Computed values

[PBE+D3(BJ)] WMoSe3Te [Pmn2_1], 2D sheet, 2L: calculated smallest direct gap = 0.946 eV
[DFT (PBE)] Ga3NPAs(11-20) surface [P3m1], film thickness 7.5 Å: calculated smallest direct gap = 0.972 eV
[MS2] zinc-blende aluminium arsenide(110) surface [F-43m], film thickness 6.0 Å: calculated smallest direct gap = 0.731 eV [measured: bulk AlAs (F-43m): smallest direct gap 3.0 eV (298 K)]
[HSE06 hybrid DFT] SnSSe [Cm]: calculated smallest direct gap = 1.531 eV
[HSE06@PBE] NaAlAsI [Fmmm], (110) surface, 11.7 Å film: calculated smallest direct gap = 1.393 eV
[HSE06 hybrid DFT] AlBN2 [P3m1]: calculated smallest direct gap = 6.428 eV
[HSE06@PBE] HfZrO4 (hafnium zirconate) [Pc], (010) slab, film thickness 15.1 Å: calculated smallest direct gap = 5.363 eV
[HSE06@PBE] RbO3Cl(11-20) surface [R3m], film thickness 12.1 Å: calculated smallest direct gap = 6.728 eV
[HSE06 hybrid DFT] rutile (titanium(IV) oxide): calculated smallest direct gap = 3.360 eV [measured: smallest direct gap 3.2 eV (rutile)]
[DFT (PBEsol)] In5P3Sb2(11-20) surface [R3m], film thickness 4.3 Å: calculated smallest direct gap = 1.589 eV
[PBE0@PBE] InGaN2 (indium gallium nitride) [Pmc2_1], (010) slab, film thickness 5.8 Å: calculated smallest direct gap = 2.507 eV [measured: In0.5Ga0.5N (alloy, wurtzite, P63mc): band gap 1.75 eV (film, 295 K, optical absorption)]
[HSE06@PBE] HfO2 [Pca21], (100) surface, 5.2 Å film: calculated smallest direct gap = 5.845 eV [measured: bulk HfO2 (phase not stated): smallest direct gap 5.9 eV]
[DFT-LDA] SnSb2S2Te2 [R3m], 2D sheet, 1-layer-thick film: calculated smallest direct gap = 0.495 eV
[r2SCAN meta-GGA] PbHgS2 (lead mercury sulfide) [R3m], (11-20) slab, film thickness 6.1 Å: calculated smallest direct gap = 1.791 eV
[DFT (PBE)] InGa2N3 (indium gallium nitride) [Cm], (010) slab, film thickness 5.0 Å: calculated smallest direct gap = 0.632 eV
[DFT-LDA] InAlAsSb [P3m1], (11-20) surface, 8.7 Å film: calculated smallest direct gap = 1.158 eV
[HSE06 hybrid DFT] SrBi2O6 (strontium bismuth oxide) [P-31m], (11-20) slab, film thickness 5.6 Å: calculated smallest direct gap = 2.420 eV
[HSE06 hybrid DFT] ScAlN2 (scandium aluminum nitride) [P4/mmm], (110) slab, film thickness 8.7 Å: calculated smallest direct gap = 2.462 eV
[HSE06 hybrid DFT] YScO3 (yttrium orthoscandate) [P2_1/m], (010) slab, film thickness 7.5 Å: calculated smallest direct gap = 4.611 eV
[HSE06@PBE] Ge2STe [Cm], (010) surface, 6.0 Å film: calculated smallest direct gap = 1.073 eV
[r2SCAN meta-GGA] Pb5S4Te(010) surface [C2/m], film thickness 6.5 Å: calculated smallest direct gap = 0.532 eV
[DFT (PBE)] BaSrCl4 (barium strontium chloride) [P4/mmm], (101) slab, film thickness 4.1 Å: calculated smallest direct gap = 4.959 eV
[HSE06 hybrid DFT] diamond-cubic germanium(001) surface, 14.4 Å thick hydrogen-passivated film: calculated smallest direct gap = 1.378 eV
[r2SCAN+D3(BJ)] orthorhombic silicon monophosphide [Cmc2_1], 2D sheet, 1-layer-thick film: calculated smallest direct gap = 2.202 eV [measured: bulk SiP (Cmc21): band gap 1.71 eV]
[HSE06@PBE] wurtzite zinc telluride(11-20) surface [P6_3mc], film thickness 8.7 Å: calculated smallest direct gap = 2.764 eV [measured: ZnTe (P63mc): optical gap 3.13 eV (nanostructure, 1.5 nm, (11-20) face, UV-Vis absorption)]
[HSE06@PBE] GaAlN2 [P3m1], (11-20) surface, 7.9 Å film: calculated smallest direct gap = 3.438 eV
[r2SCAN meta-GGA] chalcostibite copper antimony disulphide(100) surface, film thickness 6.0 Å: calculated smallest direct gap = 0.313 eV [measured: bulk CuSbS2 (Pnma): smallest direct gap 1.6 eV (300 K, optical absorption)]
[HSE06@PBE] KF [Fm-3m], (001) surface, 16.3 Å film: calculated smallest direct gap = 7.114 eV [measured: bulk KF (NaCl structure, Fm-3m): band gap 11.0 eV (approximate value)]
[HSE06@PBE] 2H-WTe2 [P63/mmc], sheet, 2 layers: calculated smallest direct gap = 1.588 eV
[HSE06@PBE] Ga3AlN2P2(010) surface [Cm], film thickness 7.0 Å: calculated smallest direct gap = 2.628 eV
[DFT-LDA] beta-gallium monoselenide: calculated smallest direct gap = 0.789 eV [measured: smallest direct gap 1.97 eV (powder, diffuse reflectance)]
[HSE06@PBE] β-gallium monosulfide [P6_3/mmc], 2D sheet, 2L: calculated smallest direct gap = 3.042 eV [measured: bulk GaS (P63/mmc): smallest direct gap 2.92 eV (modulated reflectance at room temperature)]